r²SCAN predicts that PtCo2NiB4 (Pm) (-1% (100) biaxial strain) has a volume of 8 Å³/atom.
r²SCAN predicts that CuPt-ordered In0.5Ga0.5As (R3m) has a volume of 26 Å³/atom.
In experiments on AlN (P63mc), the volume is 10.43 Å³/atom (diffraction). rev-vdW-DF2 predicts that AlN (P-6m2) has a volume of 12 Å³/atom.
MACE-MPA-0 (machine-learned potential) predicts that CdGeN2 (P3m1) (+2% (10-10) biaxial strain) has a volume of 14 Å³/atom.
PBEsol predicts that Nb2WTiO8 (Pmmm) has a volume of 11 Å³/atom.
PET-OMAD-S (machine-learned potential) gives GaAlP2 (P-4m2) (+1% biaxial strain in the (001) plane) a volume of 20 Å³/atom.
PET-OMat-S (machine-learned potential) gives SbTe4 (P4/mcc) a volume of 34 Å³/atom.
PBEsol gives Ge2SeTe (P3m1) (+1.5% uniaxial strain along [11-20]) a volume of 24 Å³/atom.
SevenNet-l3i5 (machine-learned potential) gives ordered Ta1.5Nb0.5O5 (Pm) (+1% (001) biaxial strain) a volume of 14 Å³/atom.
PBEsol gives Fe5Co3Pt2 (P4/mmm) a volume of 12 Å³/atom.
In experiments on CaTiO3 (Pnma), the volume is 11.18 Å³/atom (diffraction). MACE-MPA-0 (machine-learned potential) predicts that CaTiO3 (R3m) has a volume of 12 Å³/atom.
As measured, TiCo2Sn (Fm-3m) has a volume of 13.91 Å³/atom (diffraction). PET-OMat-S (machine-learned potential) gives L21 TiCo2Sn a volume of 14 Å³/atom.
LDA gives In2GaAs3 (P63mc) (-0.5% biaxial strain in the (0001) plane) a volume of 26 Å³/atom.
PBE gives In3PSb2 (I-4m2) a volume of 33 Å³/atom.
EAM (force field) predicts that CoAg2Cu (Pmm2) has a volume of 15 Å³/atom.
PBEsol predicts that IrAl2 (Fm-3m) has a volume of 17 Å³/atom.
PBE predicts that Sr2AlSbO6 (Fm-3m) (+0.75% uniaxial strain along [110]) has a volume of 12 Å³/atom.
PET-OMat-S (machine-learned potential) predicts that ScSr2TaO6 (Pmm2) (+1.5% [100] uniaxial strain) has a volume of 14 Å³/atom.
Measurements on BN (F-43m) find a volume of 5.91 Å³/atom (diffraction). GFN1-xTB (tight binding) gives BN (Fmm2) a volume of 9 Å³/atom.
PBEsol gives MgAg6Cl8 (Fm-3m) (+0.8% biaxial strain in the (110) plane) a volume of 21 Å³/atom.
LDA predicts that CdSc2SnO6 (P-6m2) has a volume of 13 Å³/atom.
Experiment gives unstrained HfO2 (P21/c) a volume of 11.53 Å³/atom (diffraction). PET-OMat-S (machine-learned potential) gives HfO2 (Pca2_1) (+2.4% [100] uniaxial strain) a volume of 11 Å³/atom.
LDA gives TiCoCl6 (R3) a volume of 20 Å³/atom.
PET-OMat-S (machine-learned potential) gives MnFeNi6 (P4/mmm) a volume of 11 Å³/atom.